First-principles data

At the PET-OMat-S+D3(BJ) (machine-learned potential) level, tetragonal La1 Mg1 N1 S1 [#123] shows a mean atomic volume of 18.6 Å^3/atom.
According to rev-vdW-DF2, tetragonal Ag1 Si1 Sr1 [#119] has a mean atomic volume of 25.1 Å^3/atom.
According to r2SCAN, orthorhombic Hf3 In1 Ti1 [#44] (ε_[100] = +1%, uniaxial) has a mean atomic volume of 21.2 Å^3/atom.
At the HSE03 level, La2AlGe [C2] shows a mean atomic volume of 28.1 Å^3/atom.
At the optB88-vdW level, BaBiSe3 [Imma] shows a mean atomic volume of 33.4 Å^3/atom. Measurements on BaBiSe3 (P212121) find a volume of 30.14 Å³/atom (diffraction).
According to SevenNet-0 (machine-learned potential), cubic lithium antimonide [#225] (under biaxial strain of +2% in the (001) plane) has a mean atomic volume of 17.7 Å^3/atom. In experiments on unstrained Li3Sb (Fm-3m), the volume is 17.64 Å³/atom (diffraction).
According to PBEsol, monoclinic Bi1 Cs2 La1 S4 [#10] has a mean atomic volume of 30.6 Å^3/atom.
According to HSE06, trigonal Au2 Ca2 P1 Sb1 [#156] (at a pressure of 3 GPa) has a mean atomic volume of 22.2 Å^3/atom.
At the PET-MAD-S 1.6 (machine-learned potential) level, MgAgCuIn [F-43m] shows a mean atomic volume of 17.1 Å^3/atom.
According to HSE06, cubic Cl6 Ge1 K1 Li1 [#216] has a mean atomic volume of 25.5 Å^3/atom.
According to LDA, hexagonal Ag5 Sr1 [#191] (under biaxial strain of +3% in the (11-20) plane) has a mean atomic volume of 20.7 Å^3/atom. In the lab, unstrained Ag5 Sr1 (P6/mmm) shows a volume of 21.47 Å³/atom (diffraction).
According to r²SCAN+rVV10, B4 magnesium selenide (under biaxial strain of +0.75% in the (11-20) plane) has a mean atomic volume of 26.2 Å^3/atom.
According to r2SCAN, ZrRuFeSn [F-43m] (+0.8% uniaxial strain along [110]) has a mean atomic volume of 15.9 Å^3/atom.
According to LDA, monoclinic Al1 As1 Ga3 P1 Sb2 [#6] has a mean atomic volume of 24.3 Å^3/atom.
According to MACE-MPA-0 (machine-learned potential), tetragonal Au1 Pt1 W1 [#107] has a mean atomic volume of 16.2 Å^3/atom.
According to HSE12, tetragonal Ni2 Pt1 Sc1 [#123] (at a pressure of 10 GPa) has a mean atomic volume of 13.4 Å^3/atom.
At the MS2 level, gamma-titanium aluminide [#123] shows a mean atomic volume of 16.1 Å^3/atom.
According to r²SCAN+D3(BJ), O1-nickel dioxide [#164] has a mean atomic volume of 9.7 Å^3/atom.
At the r2SCAN level, orthorhombic Co1 Ti1 V1 W1 [#44] shows a mean atomic volume of 13.6 Å^3/atom.
According to OFR2, Hf2V3Rh [R-3m] has a mean atomic volume of 15.9 Å^3/atom.
At the PBEsol level, hexagonal Ca1 Li1 P1 [#194] shows a mean atomic volume of 18.7 Å^3/atom.
According to MACE-MPA-0 (machine-learned potential), cubic Rh1 Ru1 Sc1 Zr1 [#216] has a mean atomic volume of 17.2 Å^3/atom.
According to rev-vdW-DF2, 1T-hafnium disulfide [#164] (ε_[11-20] = +1.5%, uniaxial) has a mean atomic volume of 22.4 Å^3/atom.
At the PBEsol level, Ag2B [Immm] shows a mean atomic volume of 14.1 Å^3/atom.
At the rVV10 level, rhombohedral Bi2 Ge1 Te4 [#166] shows a mean atomic volume of 33.9 Å^3/atom. In experiments on it, the volume is 29.61 Å³/atom (diffraction).
According to LDA, rhombohedral aluminum nitride [#160] has a mean atomic volume of 10.2 Å^3/atom. When AlN (P63mc) is measured, the volume is 10.43 Å³/atom (diffraction).
At the r2SCAN level, Au2AgSn [I-4m2] shows a mean atomic volume of 18.9 Å^3/atom.
At the HSE06 level, orthorhombic As2 Ga2 In2 P1 Sb1 [#35] shows a mean atomic volume of 26.4 Å^3/atom.
At the r2SCAN level, hexagonal C1 Si5 [#187] shows a mean atomic volume of 16.7 Å^3/atom.
According to TM, tetragonal Cd1 Mg1 Se2 [#115] (under biaxial strain of -1.2% in the (001) plane) has a mean atomic volume of 27.0 Å^3/atom.
According to r²SCAN+D3(BJ), monoclinic Mo2 S1 Se2 Te1 [#6] (under biaxial strain of -2% in the (001) plane) has a mean atomic volume of 20.5 Å^3/atom.
According to r2SCAN, rhombohedral Cd3 Mg2 Se5 [#166] has a mean atomic volume of 22.0 Å^3/atom.